Simulation summary

When Be6MnFeCo2Zn6 (space group I-42m) is calculated with LDA, the calculated energy gap is 0.00 eV.
We ran LDA on P substituting for S (site 1 of 3) in NbMoS3Se (space group P3m1) (1 in 12) (remark: doubtful: the cells may differ in a second way, such as a distortion that only some of them made, so their differences needn't come from the stated change) and found that its density of states within about 0.4 eV of the Fermi energy is 0.435 states/eV per atom.
When TiVMo2S8 (space group P-1) is calculated with r2SCAN+rVV10 (remark: doubtful), the formation energy from the elements is -1.04 eV/atom.
We ran PW91 on the InGaNSb (11-20) surface (space group R3m) (slab thickness = 5.8 Å) (remark: doubtful) and found that its work function is 4.58 eV.
We ran PET-OMat-S (machine-learned potential) on Cu substituting for Zn in NaZnSb (space group P4/nmm) (1 in 8) and found that its substitution energy E_sub is 0.25 eV.
When the (001) face of BaTeO3 (barium tellurite) (space group P2_1/m) (slab thickness = 13.5 Å) is calculated with SCAN (remark: doubtful: it includes the strain energy of another functional's geometry), the E_surf is 0.22 J m⁻².
When a Ga-for-Zn substitution in HgI2-type zinc dichloride (site fraction 1/8) is calculated with SevenNet-l3i5+D3(BJ) (machine-learned potential), the substitution energy E_sub is 0.67 eV.
We ran MACE-MPA-0 (machine-learned potential) on C substituting for N in Al2NP (space group P3m1) (1 in 9) and found that its substitution energy E_sub is 2.30 eV.
When the Fe2PtNi9 (0001) surface (space group P-3m1) (slab thickness = 6.2 Å) is calculated with r2SCAN (remark: doubtful), the net spin moment is 1.14 μ_B/atom.
When a sheet of FeAsTe3 is calculated with PBE, the average distance from each atom to its closest neighbor is 2.562 angstrom, the thickness between the outermost atoms is 3.035 angstrom, the unit-cell parameter a is 6.854 angstrom and the average As nearest-neighbor distance is 2.480 angstrom.
When the (111) face of diamond (carbon) (H-terminated 4.1 Å slab) is calculated with PBE, the calculated energy gap is 3.01 eV. In the lab, bulk C (diamond, Fd-3m) shows a band gap of 5.6 eV.
When a neutral O vacancy (next to 3 Si) in SnSi3O8 (space group Cmmm) (24-atom cell, from the pure elements) is calculated with r2SCAN (remark: doubtful: it includes the strain energy of another functional's geometry), the formation energy E_f is 6.71 eV.
We ran LAK on the tetragonal zirconium oxide (100) surface (slab thickness = 5.4 Å) and found that its E_vac − E_VBM is 5.02 eV.
We ran LDA on the (0001) surface of Na3As-type Rb3As (space group P63/mmc) (16.3 Å film) (remark: doubtful: it includes the strain energy of another functional's geometry) and found that its E_surf is 0.25 J m⁻².
When L10 MnGa is calculated with SevenNet-0 (machine-learned potential), the atomic volume is 13.5 Å³ per atom.
When the TiMnZnPb (110) surface (space group Pmm2) (slab thickness = 7.1 Å) is calculated with PBEsol (remark: doubtful), the density of states within about 0.2 eV of the Fermi energy is 0.826 states/eV per atom, the spin polarisation in the vicinity of the Fermi level is -25.04 % and the maximum spin magnetic moment on a single atom is 3.197 μB.
When the HgZnTe2 (11-20) surface (space group R3m) (slab thickness = 8.9 Å) is calculated with PW91, the E_vac − E_CBM is 3.96 eV.
We ran PBE+D4 on a neutral Bi vacancy (site 2 of 6) in Bi3Te2Se (space group P3m1) (36-atom cell, from the pure elements) (remark: doubtful: it includes the strain energy of another functional's geometry) and found that its formation energy E_f is 1.80 eV.
We ran PBE on the Fe2NiSi (110) surface (space group F-43m) (slab thickness = 7.9 Å) and found that its calculated energy gap is 0.00 eV.
We ran EAM (force field) on the (110) surface of B2 NiAl (space group Pm-3m) (10.1 Å film) and found that its E_surf is 1.89 J m⁻².
We ran LDA on In16Se5S7 (space group Pm) and found that its formation energy from the elements is -0.46 eV/atom.
We ran WC on an In-for-Si substitution (site 2 of 2) in SiC (carborundum) (space group Cmc2_1) (biaxial ε_∥ = +2% on (11-20), 25% In) (remark: doubtful) and found that its M_tot per cell is 0.164 μB and its maximum spin magnetic moment on a single atom is 0.069 μB.
When ZrTi3S4O4 (space group Cm) is calculated with SevenNet-0+D3(BJ) (machine-learned potential), the atomic volume is 18.6 Å³ per atom.
We ran PET-OMat-S (machine-learned potential) on a neutral N monovacancy (site 1 of 6) in AlB5N6 (space group Cm) (36 atoms per supercell, pure elements as reference) (remark: doubtful: it includes the strain energy of another functional's geometry) and found that its formation energy E_f is 6.23 eV.
When a neutral Se-on-S antisite in MoSSe (space group P-6m2) (24-atom cell, from the pure elements) is calculated with r2SCAN+rVV10 (remark: doubtful: it includes the strain energy of another functional's geometry), the formation energy E_f is 0.49 eV.
When L10 IrV (space group P4/mmm) is calculated with PBEsol, the unit-cell parameter a is 2.720 angstrom, the cell length c is 3.639 angstrom, the density ρ is 14.99 g/cc, the average distance from each atom to its closest neighbor is 2.648 angstrom and the shortest nearest-neighbor distance is 2.648 angstrom. In experiments on it, a = 2.748, c = 3.651 Å (diffraction).
We ran PBE on a nanosheet of SnGeS2 (space group Pmc2_1) (thickness of 4 layers) (remark: doubtful) and found that its E_vac − E_CBM is 3.18 eV.
We ran LDA on the Ti4InC2Sb (11-20) surface (space group P-6m2) (slab thickness = 8.0 Å) and found that its density of states within about 0.2 eV of the Fermi energy is 0.649 states/eV per atom.
We ran optB88-vdW on the (11-20) surface of MgZnS2 (space group R3m) (3.9 Å film) and found that its E_vac − E_CBM is 3.59 eV.
When Ba2ZrTiO6 (space group P4/mmm) is calculated with MACE-MPA-0+D3(BJ) (machine-learned potential), the atomic volume is 14.0 Å³ per atom.
We ran PBEsol on MgZnSnGeO6 (space group R3) and found that its conduction-band effective mass is 0.25 m0.
When TiSiO4 (titanium orthosilicate) (space group C2) is calculated with PBE, the unit-cell parameter a is 5.645 angstrom, the b is 9.775 angstrom, the cell length c is 9.166 angstrom, the density ρ is 1.838 g/cc, the average distance from each atom to its closest neighbor is 1.680 angstrom and the β angle of the conventional unit cell is 90.01 °.